Computed values

NiCu4 (space group C2/m)
functional: PBE
lattice constant a: 8.432 Å
lattice constant b: 2.545 Å
c-axis lattice parameter: 6.233 Å
ρ_calc: 8.931 g cm⁻³
average nearest-neighbour interatomic distance: 2.524 Å
lattice parameter β (conventional cell): 119.5 °

GeSb2SeTe3 (space group R3m)
functional: rev-vdW-DF2
lattice constant a: 4.218 Å
c-axis lattice parameter: 40.63 Å

AlIn₂P₂Sb (space group P3m1, trigonal), Ru at the In position (site 3 of 4), 1 of 12 replaced
functional: PBEsol
lattice constant a: 4.190 Å
c-axis lattice parameter: 20.52 Å
average distance from the dopant site to its 4 nearest neighbors: 2.259 Å
relative change in mean atomic volume: -1.952 %

AlB2-type ZrB₂ (space group P6/mmm, hexagonal), C at the B position, 1 of 16 replaced
functional: r²SCAN
lattice constant a: 3.145 Å
c-axis lattice parameter: 3.565 Å
average distance from the dopant site to its 3 nearest neighbors: 1.789 Å
relative change in mean atomic volume: -1.003 %

AlInAsSb (space group R3m, rhombohedral)
functional: PBEsol
lattice constant a: 3.886 Å
c-axis lattice parameter: 20.95 Å
ρ_calc: 6.156 g cm⁻³
average nearest-neighbour interatomic distance: 2.734 Å
minimum interatomic distance: 2.585 Å

Sr₂AsH (space group P4/mmm, tetragonal), at a (001) biaxial strain of -1%, indices referred to the ordered structure's axes
functional: PBE
lattice constant a: 5.045 Å
c-axis lattice parameter: 4.127 Å

CoIrSi₄ (space group R-3m, rhombohedral)
functional: PBEsol
lattice constant a: 3.853 Å
c-axis lattice parameter: 19.39 Å

InGaAl2Sb4 (space group P1), Zn substituting for Al (site 2 of 2), 1 in 8
functional: PBE
lattice constant a: 4.445 Å
lattice constant b: 7.734 Å
c-axis lattice parameter: 7.747 Å
average distance from the dopant site to its 4 nearest neighbors: 2.669 Å
relative change in mean atomic volume: -0.463 %

InGa2P2As (space group Imm2)
functional: PBE
lattice constant a: 4.036 Å
lattice constant b: 12.18 Å
c-axis lattice parameter: 5.739 Å
ρ_calc: 4.606 g cm⁻³
average nearest-neighbour interatomic distance: 2.435 Å
minimum interatomic distance: 2.388 Å

WNbCN (space group P3m1, trigonal), Ta at the Nb position, dopant: Ta, 25%
functional: PBE
lattice constant a: 2.962 Å
c-axis lattice parameter: 5.581 Å
average distance from the dopant site to its 6 nearest neighbors: 2.238 Å
relative change in mean atomic volume: 0.064 %

Li4Ag2ZnGe (space group R3m)
functional: PBEsol
lattice constant a: 4.374 Å
c-axis lattice parameter: 21.42 Å

Al₄NiPtIrRu (space group Pmmm, orthorhombic), Zn at the Pt position, 1 of 4 replaced
functional: PBEsol
lattice constant a: 2.974 Å
lattice constant b: 5.861 Å
c-axis lattice parameter: 6.013 Å
average distance from the dopant site to its 14 nearest neighbors: 2.784 Å
relative change in mean atomic volume: 0.214 %

ilmenite-type LiAsO₃
functional: LDA
lattice constant a: 4.805 Å
c-axis lattice parameter: 13.88 Å
measured: a = 4.808, c = 14.21 Å (diffraction)

Na₄H₃F (space group P4/mmm, tetragonal)
functional: PBEsol
lattice constant a: 3.358 Å
c-axis lattice parameter: 9.494 Å
ρ_calc: 1.768 g cm⁻³
average nearest-neighbour interatomic distance: 2.353 Å
minimum interatomic distance: 2.337 Å

MoSe₂, nanosheet
functional: PBE
lattice constant a: 3.318 Å
average nearest-neighbour interatomic distance: 2.541 Å
out-of-plane distance between the outermost atoms: 3.339 Å
mean nearest-neighbour (NN) distance of selenium for a coordination number of 3: 2.541 Å

CoMgO₂ (space group R-3m, rhombohedral), Bi at the Co position, dopant: Bi, 14.3%
functional: PBEsol
lattice constant a: 2.991 Å
c-axis lattice parameter: 15.17 Å
average distance from the dopant site to its 6 nearest neighbors: 2.300 Å
relative change in mean atomic volume: 6.969 %